Task: estimate the HSE06 result for As₂BaMgSr in Cmc2₁.
Answer: computed direct band gap 1.745 eV

Task: estimate the PBEsol result for ordered In₀.₂₅Ga₀.₇₅P in P4̄3m (constrained to the InGa₃As₄ lattice).
Answer: computed direct band gap 0.484 eV

Q: What does HSE06+D3 give for I₆Mg₂Zn in C2/m?
A: The computed direct band gap is 3.572 eV.

Q: What does r²SCAN give for F₆Li₂Ti in Fm3̄m?
A: The computed direct band gap is 5.460 eV.

Task: estimate the r²SCAN result for InGa3As4 in Pm.
Answer: computed direct band gap 0.442 eV
Experimentally, In0.25Ga0.75As (alloy, F-43m) has a band gap of 1.18 eV (film, strained on GaAs, optical measurement).

Q: What does HSE06 give for Cs₂F₆RbRh in R3̄?
A: The computed direct band gap is 4.736 eV.

Q: What does HSE06 give for AsBiMg₂Rb₂ in P4mm?
A: The computed direct band gap is 1.150 eV.

Q: What does vdW-DF3-opt1 give for MgSiO3 in C2/m (+2.4% biaxial strain in the (001) plane)?
A: The computed direct band gap is 4.610 eV.
As measured, unstrained MgSiO3 (enstatite, Pbca) has a band gap of 8.8 eV (300 K, normal-incidence specular reflectance).

Q: What does sX-LDA give for ordered Hg₀.₃₇₅Mg₀.₆₂₅S₀.₆₂₅Se₀.₃₇₅ in P3m1?
A: The computed direct band gap is 0.910 eV.

Q: What does PBEsol give for MgO₈S₂Sr in R3̄ (+3% equibiaxial strain in (0001))?
A: The computed direct band gap is 5.955 eV.

Q: What does HLE17 give for CuNbO₃ in C2/m (+0.8% equibiaxial strain in (001))?
A: The computed direct band gap is 1.244 eV.
Experiment gives unstrained CuNbO3 (C2/m) a smallest direct gap of 2.09 eV (powder, diffuse reflectance).

Task: estimate the HSE06 result for Al₂Se₄Zn in P4̄2m (ε_[110] = +1.5%, uniaxial).
Answer: computed direct band gap 2.962 eV, E(ε) − E(0) 1.556 meV/atom and uniaxial stress (tension positive) 1.401 GPa
Measurements on unstrained Al2Se4Zn (I-4) find a band gap of 3.52 eV (13 K, optical energy gap).

Q: What does HSE06 give for BiBrCa₄Te₂ in I4/mmm (P = 1 GPa)?
A: The computed direct band gap is 1.722 eV.

Q: What does HSEsol+SOC give for chalcopyrite-type GeP₂Zn (-0.5% equibiaxial strain in (110))?
A: The computed direct band gap is 1.852 eV, the E(ε) − E(0) is 0.594 meV/atom and the direction-averaged in-plane stress σip (positive for tension) is -0.979 GPa.
When unstrained GeP2Zn (chalcopyrite, I-42d) is measured, the smallest direct gap is 2.34 eV (298 K, at Gamma).

Q: What does HSEsol give for Ag₂GeOTe₂ in Cmc2₁?
A: The computed direct band gap is 0.750 eV and the harmonic average of the effective mass of holes over crystal directions is 0.531 m0.

Q: What does DD-r²SCANH give for AgGaMg₂S₄ in I4̄2m (constrained to the AgCd₂GaS₄ lattice)?
A: The computed direct band gap is 3.875 eV.